Crystal & Space group & Functional & Result & lab value \\
\hline
Ag$_2$ClI & P3m1, no. 156 & DFT-HSE06 & calculated band-gap energy 1.66 eV & - \\
CaNiN & P42/mmc & r2SCAN+rVV10 & atomic volume 14.5 Å^3/atom & volume 14.98 Å³/atom (diffraction) \\